DFT results

| formula | symmetry | lab value | functional | mean atomic volume [Å³/atom] |
|---|---|---|---|---|
| Co3TiO8 | P2_1/c, #14 | - | DFT-r2SCAN | 9.0 |
| KAgSe2 | P2_1/c, #14 | - | r2SCAN+rVV10 | 28.1 |
| alpha-Zr | - | volume 23.28 Å³/atom (diffraction) | r2SCAN+D4 | 23.4 |
| Mg2Sn2As3P | C2, #5 | - | r2SCAN+rVV10 | 26.7 |
| NaSiP3 | P-42_1m, #113 | - | DFT-HSE06 | 20.9 |
| Hf3V | P6_3/mmc, #194 | - | DFT-PBEsol | 19.6 |
| NaCa2Ga2N2F | P4/nmm, #129 | - | DFT-r2SCAN | 15.2 |
| Hf4Al3SiC7 | P3m1 | - | DFT-r2SCAN | 11.8 |
| pyrochlore TlNbO3 | - | - | DFT-r2SCAN | 15.2 |
| orthorhombic Bi2SiO5 | Cmc2_1, #36 | - | DFT-HSE06 | 14.1 |
| Na6LiSc14As7S14 | R-3, #148 | - | r2SCAN+rVV10 | 20.2 |
| Bi6CdTe4 | P-3m1, #164 | - | r2SCAN+rVV10 | 34.2 |